DFT results

Within DFT-r2SCAN, ErSF in P4/nmm is found to have a volume of 15.7 Å³ per atom. Measurements on it find a volume of 15.94 Å³/atom (diffraction).